compound & space group & case & theory & remark & result & experimental value \\
\hline
ZrGeTe4(110) surface & Cmc2_1, no. 36 & film thickness 3.8 Å & DFT-PBE & - & ionization potential 5.02 eV & - \\
Ga3AlN4 & P3m1 & Ge substituting for Al, 1 in 4 & DFT-PBEsol & - & lattice constant a 3.181 Å; lattice constant c 10.34 Å; mean distance from the doped site to its 4 nearest neighbours 1.952 Å; change in volume per atom 1.631 % & - \\
PbSnTe2(11-20) surface & R-3m, no. 166 & film thickness 4.5 Å & DFT-HSE06 & - & ionization potential 4.81 eV & - \\
monoclinic Ga2O3(100) surface & - & film thickness 11.9 Å & DFT-PBE & - & electron affinity 4.81 eV & electron affinity = 4 eV (single crystal, (100) face, photoemission spectroscopy) \\
GaAlNAs & P3m1, no. 156 & neutral As-on-Ga antisite defect (As_Ga) (4-fold site), calculated in a cell of 32 atoms & DFT-PBE & - & largest shift of a host atom 0.825 Å & - \\
Ga8TeSSe6 & Cm, no. 8 & - & PBE+D3(BJ) & - & volume 24.7 Å³ per atom & - \\
Cd3Zn3TeS2Se3 & P31m & neutral Te-on-Cd antisite, 36-atom cell, from the pure elements & DFT-PBE & - & formation energy 2.81 eV & - \\
GeSb2STe3 & R3m, no. 160 & freestanding sheet, number of layers: 1 & DFT (LDA) & - & cleavage energy 0.39 J/m² & - \\
Hg2MgS2Se(100) surface & I-4m2, no. 119 & film thickness 6.3 Å & DFT-PBEsol & - & computed band gap 1.08 eV & - \\
Te2Se7 & P1, no. 1 & neutral vacant Te site (Va_Te) (site 1 of 2), in the tellurium-rich limit, using a cell of 36 atoms & PBE+D3 & - & formation energy 1.27 eV & - \\
monoclinic KO3Cl & P2_1/m, no. 11 & neutral vacant O site (Va_O) (2-fold site), 40-atom cell, chemical potentials of the pure elements & PBEsol+D3 & doubtful: it includes the strain energy of another functional's geometry & formation energy 1.06 eV & - \\
γ-AgI & - & Mn substituting for Ag (Mn_Ag), site fraction 1/16 & DFT-r2SCAN & doubtful: the moment doesn't fit the electron count, so bands are partly filled on this k-mesh & net spin moment of the cell 4.25 μB; largest spin moment on one atom 3.998 μB & - \\